Simulation summary

| formula | symmetry | system | method | remark | result | measured |
|---|---|---|---|---|---|---|
| SnIr2S5 | P2/m, No. 10 | - | r²SCAN+rVV10 | - | calculated lowest direct bandgap 1.36 eV; calculated SOC-corrected band gap 1.21 eV | - |
| LiSbAt4 | C2/m, No. 12 | - | r²SCAN+rVV10 | - | calculated lowest direct bandgap 1.22 eV; calculated SOC-corrected band gap 0.37 eV; calculated lowest direct bandgap including spin-orbit interaction 0.45 eV | - |
| Ag2SiS3 | P21/c, No. 14 | - | DFT-r2SCAN | - | calculated lowest direct bandgap 2.04 eV | - |
| alpha-AlF3 | R-3c | - | DFT-r2SCAN | - | calculated lowest direct bandgap 9.08 eV | band gap 11.0 eV (approximate value) |
| LaY3O6 | Ia-3 | - | DFT-r2SCAN | - | calculated lowest direct bandgap 4.59 eV | - |
| InVTe2O8 | P21/c | - | r²SCAN+rVV10 | - | calculated lowest direct bandgap 3.10 eV; calculated SOC-corrected band gap 3.08 eV | - |
| CuSiO3 (copper(II) metasilicate) | Pmma, No. 51 | - | r²SCAN+rVV10 | - | calculated lowest direct bandgap 1.76 eV | CuSiO3 (dehydrated dioptase, R-3): band gap 3.52 eV (powder, 300 K, UV-VIS reflectance) |
| pyrite-type GeN2 | - | - | DFT-r2SCAN | - | calculated lowest direct bandgap 3.43 eV | - |
| pavonite (AgBi3S5) | - | - | DFT-r2SCAN | - | calculated lowest direct bandgap 0.78 eV; calculated SOC-corrected band gap 0.35 eV | band gap 0.6 eV (polycrystal, 295 K, diffuse reflectance absorption edge) |
| Cu3PSe4 (copper selenophosphate) | Pmn21, No. 31 | - | DFT-r2SCAN | - | calculated lowest direct bandgap 0.34 eV | band gap 1.4 eV (powder, 295 K, diffuse reflectance) |
| MgNi2O4 | I41/a, No. 88 | - | DFT-r2SCAN | - | calculated lowest direct bandgap 0.68 eV | - |
| SiAs2 (silicon diarsenide) | C2/m, No. 12 | - | r²SCAN+rVV10 | - | calculated lowest direct bandgap 1.04 eV | - |
| anti-bixbyite trimagnesium dinitride | - | - | DFT-r2SCAN | - | calculated lowest direct bandgap 2.22 eV | band gap 2.8 eV |
| BaZn(BO3)F | P-6, No. 174 | - | DFT-r2SCAN | - | calculated lowest direct bandgap 4.82 eV | - |
| TiVO3 | R3c, No. 161 | - | r²SCAN+U | - | calculated lowest direct bandgap 1.12 eV | - |
| Ba2CoGe2O7 | P-421m, No. 113 | - | r²SCAN+U | - | calculated lowest direct bandgap 2.92 eV | - |
| Y3SeBr4Cl3 | P3m1 | - | r²SCAN+rVV10 | - | calculated lowest direct bandgap 3.56 eV | - |
| Mn2Br3F | C2/m, No. 12 | - | r²SCAN+U+rVV10 | - | calculated lowest direct bandgap 3.69 eV | - |
| Cs3Tb2DyS6 | C2/m | - | r²SCAN+rVV10 | 4f levels left out | calculated lowest direct bandgap 2.71 eV | - |
| Ca3VN3 | Cmcm, No. 63 | - | DFT-r2SCAN | - | calculated lowest direct bandgap 1.26 eV | - |
| stannite-type Cu2FeGeSe4 | - | - | DFT-r2SCAN | - | calculated lowest direct bandgap 0.73 eV | - |
| Sr3NiScO6 | C2/c | - | r²SCAN+U | - | calculated lowest direct bandgap 0.92 eV | - |
| BaAgP0.5Sb0.5 | P63/mmc | random alloy | DFT-HSE06 | - | calculated lowest direct bandgap 1.06 eV; calculated band gap bowing parameter -0.13 eV | - |
| Sb4Se3S3 | P21/m, No. 11 | - | r²SCAN+rVV10 | - | calculated lowest direct bandgap 1.28 eV; calculated SOC-corrected band gap 1.13 eV | Sb4Se3S3 (alloy, Pnma): band gap 1.33 eV (nanostructure, optical absorption) |
| Sr5(PO4)3F | P63/m | - | DFT-r2SCAN | - | calculated lowest direct bandgap 6.08 eV | - |
| Zn5SeS4 | I-4m2, No. 119 | - | DFT-r2SCAN | - | calculated lowest direct bandgap 2.43 eV | - |
| Ba2Sn3O8 | C2/m | - | DFT-r2SCAN | - | calculated lowest direct bandgap 3.37 eV; calculated SOC-corrected band gap 2.85 eV | - |
| Ca2VO3 | P-3m1, No. 164 | - | r²SCAN+U | - | calculated lowest direct bandgap 2.35 eV | - |
| Y2OS2 | P21/c, No. 14 | - | DFT-r2SCAN | - | calculated lowest direct bandgap 3.04 eV | - |
| AgHI2 | Pccm, No. 49 | - | r²SCAN+rVV10 | - | calculated lowest direct bandgap 2.98 eV; calculated SOC-corrected band gap 2.72 eV | - |
| LiInP2Se6 | C2 | - | r²SCAN+rVV10 | - | calculated lowest direct bandgap 1.78 eV | - |
| AgCd2InSe4 | I-42m, No. 121 | - | r²SCAN+rVV10 | - | calculated lowest direct bandgap 0.64 eV | - |